Calculations on lanthanum hexaboride (Pm-3m) (at p = 2.5 GPa) with PBEsol yield a mean atomic volume of 9.9 Å3/atom. As measured, LaB6 (Pm-3m) at ambient pressure has a volume of 10.26 Å³/atom (diffraction).